{"compound": "MnFeCo", "space_group": "I4mm", "system": "+2% uniaxial strain along [100], other dimensions held", "method": "DFT-PBEsol", "DOS near E_F (about ±0.2 eV) [states/eV per atom]": 1.103, "average Fermi velocity [10⁵ m/s]": 2.699, "largest single-site spin moment (m_max) [μ_B]": 2.425, "strain energy [meV/atom]": 3.382}
{"compound": "triclinic In2Ga4ScAlSe12", "space_group": "No. 1", "system": "+1.5% equibiaxial strain in (010)", "method": "DFT-PBEsol", "cell length a [Å]": 7.904, "unit cell dimension b [Å]": 8.312, "c [Å]": 8.619, "density [g cm⁻³]": 5.351, "mean distance to the closest neighbouring atom [Å]": 2.506, "smallest first-neighbour distance of gallium [Å]": 2.433}
{"compound": "rhombohedral Ga3Sb2PAs4", "space_group": "No. 160", "system": "using the Ga3Al2PAs4 cell parameters", "method": "DFT-PBE", "mean distance to the closest neighbouring atom [Å]": 2.471, "mean distance between the antimony site and the 4 closest atoms [Å]": 2.738}
{"compound": "cubic GeC7", "space_group": "No. 215", "method": "DFT-PBE", "density [g cm⁻³]": 4.478, "mean distance to the closest neighbouring atom [Å]": 1.658, "cell length a [Å]": 3.873, "mean distance between the carbon site and the 4 closest atoms [Å]": 1.661}
{"compound": "Ba2Cu3As2O2", "space_group": "I4/mmm", "method": "DFT-PBEsol", "remark": "doubtful", "DOS near E_F (about ±0.2 eV) [states/eV per atom]": 0.478}
{"compound": "orthorhombic Ta2NbAsO10", "space_group": "No. 38", "method": "DFT-PBE", "remark": "doubtful", "effective mass of electrons [m_e]": 1.77}
{"compound": "rhombohedral InGaO3", "space_group": "No. 148", "system": "-1% equibiaxial strain in (0001)", "method": "DFT-PBE", "strain energy [meV/atom]": 2.618, "mean in-plane stress σ_∥ (positive = tensile) [GPa]": -3.635}
{"compound": "rhombohedral Sr3MnPtO6", "space_group": "No. 167", "method": "PBE+U", "largest single-site spin moment (m_max) [μ_B]": 4.580}
{"compound": "rhombohedral Cu3PO4F3", "space_group": "No. 146", "method": "vdW-DF-cx", "V/N [Å³ per atom]": 14.0}
{"compound": "Pb4S3Se", "space_group": "P4/mmm", "method": "SevenNet-0 (machine-learned potential)", "V/N [Å³ per atom]": 27.9}
{"compound": "trigonal PtPdTe2Se2", "space_group": "No. 156", "system": "+1% [11-20] uniaxial strain", "method": "DFT-PBEsol", "DOS near E_F (about ±0.4 eV) [states/eV per atom]": 0.377, "strain energy [meV/atom]": 0.708, "uniaxial stress (+ tensile, − compressive) [GPa]": 1.058}
{"compound": "tetragonal ordered Al0.5Ga0.5N", "space_group": "No. 123", "system": "-0.5% [110] uniaxial strain", "method": "DFT-r2SCAN", "static relative permittivity": 29.1}
{"compound": "MoPdSi", "space_group": "F-43m", "method": "MACE-MPA-0 (machine-learned potential)", "longitudinal wave velocity of the polycrystalline aggregate [km/s]": 5.588, "shear sound speed (polycrystalline) [km/s]": 2.437, "Debye temperature from elastic constants [K]": 322.5}
{"compound": "orthorhombic ordered Cd0.5Zn0.5O", "space_group": "No. 26", "system": "+1.5% equibiaxial strain in (010)", "method": "DFT-PBEsol", "strain energy [meV/atom]": 2.163, "mean in-plane stress σ_∥ (positive = tensile) [GPa]": 1.786}
{"compound": "trigonal CoCuSn2", "space_group": "No. 164", "method": "DFT-PBE", "V/N [Å³ per atom]": 18.6}
{"compound": "BiSbSe2Te", "system": "nanosheet, biaxial strain ε_∥ = +1%", "method": "DFT-PBEsol", "computed E_g (direct) [eV]": 1.142}
{"compound": "SnPtS3Se", "space_group": "P3m1", "system": "-1.6% biaxial strain in the (0001) plane", "method": "PBE+D3(BJ)", "lowest zone-center optical phonon frequency (negative if imaginary) [cm^-1]": 26.03}
{"compound": "trirutile magnesium antimonate", "system": "+3% equibiaxial strain in (001)", "method": "DFT-PBE", "cell length a [Å]": 4.869, "c [Å]": 9.238, "density [g cm⁻³]": 5.517, "mean distance to the closest neighbouring atom [Å]": 2.019, "smallest first-neighbour distance of antimony [Å]": 2.006, "longest Sb–X distance (X = first-shell neighbor) [Å]": 2.080, "measured": "unstrained MgSb2O6 (byströmite, P42/mnm): density = 5.99 g/cm³ (calculated from X-ray cell); unstrained MgSb2O6 (byströmite, tapiolite type, P42/mnm): a = 4.68, c = 9.21 Å"}
{"compound": "geikielite (magnesium titanium trioxide)", "method": "DFT-PBE", "remark": "doubtful", "effective mass of electrons [m_e]": 3.57}
{"compound": "monoclinic In2B3N3P2", "space_group": "No. 8", "system": "P = 5 GPa", "method": "DFT-r2SCAN", "cell length a [Å]": 9.897, "unit cell dimension b [Å]": 3.198, "c [Å]": 7.841, "density [g cm⁻³]": 5.337, "mean distance to the closest neighbouring atom [Å]": 1.748, "mean radius of the first coordination shell around the indium site [Å]": 2.134}
{"compound": "ThCr2Si2-type BaCo2As2", "space_group": "I4/mmm", "system": "spins alternating (100) planes", "method": "DFT-PBE", "V/N [Å³ per atom]": 19.6}
{"compound": "beta-SnS", "space_group": "Cmcm", "method": "revPBE", "effective mass of electrons [m_e]": 0.21, "measured": "SnS (Pnma): electron mass = 0.45 m_e (density-of-states, approximate)"}
{"compound": "NiAs-type MnSe", "space_group": "P63/mmc", "method": "DFT-PBE", "lowest zone-center optical phonon frequency (negative if imaginary) [cm^-1]": 83.46}
{"compound": "orthorhombic ordered In0.5Al0.5P0.5As0.5", "space_group": "No. 25", "method": "PET-OMAD-S (machine-learned potential)", "V/N [Å³ per atom]": 24.0}
{"compound": "hexagonal NbTiN2", "space_group": "No. 187", "method": "LDA (VWN)", "DOS near E_F (about ±0.2 eV) [states/eV per atom]": 0.454, "average Fermi velocity [10⁵ m/s]": 3.731}
{"compound": "wurtzite boron nitride", "method": "DFT-PBEsol", "V/N [Å³ per atom]": 5.9, "measured": "BN (F-43m): volume = 5.91 Å³/atom (diffraction)"}
{"compound": "hexagonal NbMoNi6", "space_group": "No. 187", "method": "DFT-PBEsol", "DOS near E_F (about ±0.2 eV) [states/eV per atom]": 0.714}
{"compound": "monoclinic C2SiN4", "space_group": "No. 6", "method": "DFT (LDA)", "mean distance between the carbon site and the 4 closest atoms [Å]": 1.508}
{"compound": "triclinic KLi4VO5", "space_group": "No. 2", "method": "PBE+U", "V/N [Å³ per atom]": 10.8}
{"compound": "orthorhombic ordered Si0.5Ge0.5", "space_group": "No. 26", "method": "Tersoff (force field)", "V/N [Å³ per atom]": 21.3}
{"compound": "tetragonal Be12Hf", "space_group": "No. 139", "method": "PET-OMat-S (machine-learned potential)", "E_form [eV per atom]": -0.18}
{"compound": "Al2Ga4P3As3", "space_group": "P1", "method": "r2SCAN+D3(BJ)-ATM", "remark": "doubtful", "effective mass of electrons [m_e]": 0.37}